Formula & Symmetry & Functional & Atomic volume [Å3/atom] & experiment \\
\hline
CdZn3Te4 & Pmm2 & r2SCAN & 30.1 & - \\
BiPbSbO$_6$ & #149 & SCAN & 15.3 & - \\
W$_2$Si & #162 & r2SCAN & 17.7 & - \\
AlIn$_2$Sb$_3$ & #44 & PBEsol & 32.6 & - \\
barytocalcite Ba$_{0.5}$Ca$_{0.5}$CO$_3$ & - & MACE-MPA-0 (machine-learned potential) & 13.9 & volume = 13.32 Å³/atom (diffraction) \\
Pb3ZnSTe2Se & Pm & PET-OMAD-S (machine-learned potential) & 29.8 & - \\
iridium dinitride & #14 & LDA & 8.9 & - \\
LaPtSbO6 & P312 & MACE-MPA-0+D3(BJ) (machine-learned potential) & 14.0 & - \\
CrKTe$_2$ & #166 & rMS-RPBEl & 30.6 & - \\
elemental ruthenium & - & PET-OMat-S (machine-learned potential) & 13.8 & volume = 13.57 Å³/atom (diffraction) \\
pyrite palladium diselenide & - & MACE-MPA-0 (machine-learned potential) & 20.4 & PdSe2 (Pbca): volume = 21.20 Å³/atom (diffraction) \\
silver antimony disulfide & #13 & r2SCAN & 22.3 & AgSbS2 (C2/c): volume = 23.17 Å³/atom (diffraction) \\